- Be2LiGaSe4 (I-42m): MACE-MPA-0+D3(BJ) (machine-learned potential) (remark: without LO-TO splitting) highest phonon wavenumber at q = 0 (without LO–TO splitting) 506 cm^-1
- ordered SnSe1.5S0.5 (Fmm2), at the lattice parameters of Pb2Se3S: PET-OMAD-S (machine-learned potential) lowest zone-center optical phonon frequency (negative if imaginary) -87.27 cm^-1
- KAgC2 (P4/mmm): HISS calculated smallest valence-to-conduction band gap at the same k-point 4.011 eV
- ordered Sn0.5Si0.5O2 (P6_3): HSE06 E_f -2.11 eV per atom
- CsTaOBr4 (C2): r2SCAN highest Γ-point phonon frequency of the simulation cell 619.5 cm^-1
- ordered HfSn0.5Ge0.5O4 (Cmm2): PET-OMat-S (machine-learned potential) (remark: without LO-TO splitting) highest phonon wavenumber at q = 0 (without LO–TO splitting) 763 cm^-1
- CsAgC2 (P4/mmm): r2SCAN+SOC (remark: doubtful) directional harmonic mean hole mass ⟨1/mh*⟩⁻¹ 0.954 m0
- InFeF6 (P-1): PBEsol0 GH 27.41 GPa, E_VRH 52.98 GPa, highest spin magnetic moment among all atomic sites 4.268 μ_B, Poisson's ratio (Hill) -0.033, vL (polycrystal) 3.575 km s⁻¹, vt (polycrystal) 2.569 km s⁻¹
- Cu2ScAlS4 (I-42m): PBEsol E_f -1.01 eV per atom
- γ-SrRh2As2: r2SCAN phonon resistivity ρph perpendicular to c at T = 300 K 43.59 μΩ cm, phonon-induced electrical resistivity in the c direction at 300 K 42.84 μΩ cm, dimensionless electron–phonon coupling λel-ph 0.603, average distance an electron travels between collisions at 300 K 3.718 nm
- Ba2IrNiO6 (Fm-3m), under biaxial strain of +3% in the (001) plane, other dimensions fixed: PBEsol (remark: without LO-TO splitting) highest phonon wavenumber at q = 0 (without LO–TO splitting) 632 cm^-1
- Pb2ZnI6 (P-31m): rev-vdW-DF2 directional harmonic mean hole mass ⟨1/mh*⟩⁻¹ 0.646 m0, GH 6.03 GPa, E_VRH 15.75 GPa, c11 30.34 GPa, c12 11.26 GPa
- Sr2ScAuO6 (Fm-3m): r2SCAN (remark: doubtful) directional harmonic mean hole mass ⟨1/mh*⟩⁻¹ 2.258 m0
- anatase (TiO2): r2SCAN+D3(BJ)-ATM calculated VBM–CBM gap 2.52 eV; vs observed: band gap 3.14 eV (anatase, powder, single-beam photoacoustic spectroscopy)
- BiAlO3 (P4mm): G0W0+BSE n at 589 nm including e–h interaction 2.433
- CoPdAgIn (Pmmm), [001], [010] shear strain component = +4.5%: AM05+SOC magnetization M 0.30 Bohr magnetons per atom
- BaIrRhC2 (I-4m2), on the lattice of BaIrRhB2: LAK electronic DOS in a window of about ±0.2 eV centered on the Fermi energy 0.235 states/eV per atom
- TaRuBi (F-43m): DSH calculated smallest valence-to-conduction band gap at the same k-point 1.504 eV
- Pt3Rh (Pm-3m): PBEsol electronic DOS in a window of about ±0.2 eV centered on the Fermi energy 1.794 states/eV per atom, ħω_p (directional average) 8.351 eV, product of resistivity and electron mean free path, averaged over directions 3.484 10⁻¹⁶ Ω m²
- AsSI (P3m1): PBEsol+D3(BJ) atomic volume 24.4 Å3/atom
- AuCuCoSn (P3m1), at p = 15 GPa: PBEsol bulk resistivity × MFP, basal plane 10.46 10⁻¹⁶ Ω m², out-of-plane (c-axis) ρλ product 15.03 10⁻¹⁶ Ω m²
- CuNiSn (P4_2/mmc): PBEsol K0 125 GPa
- AgNCO (Cmcm), +2% (100) biaxial strain: Hartree-Fock calculated smallest valence-to-conduction band gap at the same k-point 11.02 eV
- Pb4Cd2Se5Te (P-3m1): PBEsol E_f -0.48 eV per atom
- Mg3HgO4 (Imm2): PBEsol electron effective mass m* 0.24 m0
- Hf3AgGa2 (P4/mmm): optPBE-vdW (remark: without LO-TO splitting) highest phonon wavenumber at q = 0 (without LO–TO splitting) 195 cm^-1
- GeTe2 (P-3m1), at the lattice parameters of PtTe2: HSE06 (remark: without LO-TO splitting) highest phonon wavenumber at q = 0 (without LO–TO splitting) 189 cm^-1
- Sn2GeSSe5 (P3m1): MS0 (remark: doubtful: the gap is so narrow that the bands may be inverted) directional harmonic mean hole mass ⟨1/mh*⟩⁻¹ 0.576 m0
- MgSmZn (P-62m): PET-OMat-S (machine-learned potential) (remark: without LO-TO splitting) highest phonon wavenumber at q = 0 (without LO–TO splitting) 235 cm^-1
- SnS2 (P4_2/nmc): rev-vdW-DF2 atomic volume 25.8 Å3/atom
- Si2CGe (P6_3mc): PBEsol phonon resistivity ρph perpendicular to c at T = 300 K 38.50 μΩ cm, phonon-induced electrical resistivity in the c direction at 300 K 82.51 μΩ cm, dimensionless electron–phonon coupling λel-ph 0.492, average distance an electron travels between collisions at 300 K 5.472 nm
- VRuNiAu (Pmmm), on the lattice of VRuPtAu: r2SCAN (remark: doubtful) electronic DOS in a window of about ±0.2 eV centered on the Fermi energy 0.900 states/eV per atom, mean Fermi speed 2.451 10⁵ m/s, spin polarization around the Fermi energy 83.09 %, highest spin magnetic moment among all atomic sites 1.864 μ_B